Within DFT (PBEsol), AlTaN2O in C2/m (+0.8% biaxial strain parallel to (001)) is found to have a calculated band gap of 1.22 eV.
ordered Hf0.25Ti0.75O2 in Cm (+2.4% biaxial strain parallel to (010)) was studied in r²SCAN+rVV10, where its calculated band gap equals 3.33 eV.
NiNb2S5 in Cmcm (-1.5% biaxial strain parallel to (010)) was studied in PBE+D3(BJ), where its calculated band gap equals 0.00 eV.
ordered Ta0.25Nb0.75N in Pmm2 was studied in HSE06@PBE, where its calculated band gap equals 0.95 eV.
Within vdW-DF2, Zn4S3O in Cm is found to have a calculated band gap of 0.62 eV.
Within B3LYP, ZrPdS4 in P2/m is found to have a calculated band gap of 1.10 eV.
Within RPBE, PtNi3 in C2/m (spin-polarized, FM) is found to have a calculated band gap of 0.00 eV.
InGaNAs in P3m1 (+1% biaxial strain parallel to (11-20)) was studied in DFT (PBEsol), where its calculated band gap equals 0.00 eV.
A sheet of GeSb2Te4 (+3% biaxial strain in its plane) was studied in HSE06@PBE, where its calculated band gap equals 0.48 eV.
ordered Na0.5Li2.5Sb in P3m1 was studied in GW (G₀W₀@PBE), where its calculated band gap equals 1.29 eV.
half-Heusler LiZnN (+1.6% biaxial strain parallel to (110)) was studied in HSE06@PBE, where its calculated band gap equals 1.73 eV. In experiments on unstrained LiZnN (F-43m), the band gap is 1.98 eV (photoacoustic spectroscopy).
Within HSE06@PBE, HfO2 in Pca2_1 is found to have a calculated band gap of 6.18 eV. In experiments on HfO2 (monoclinic, P21/c), the band gap is 5.8 eV.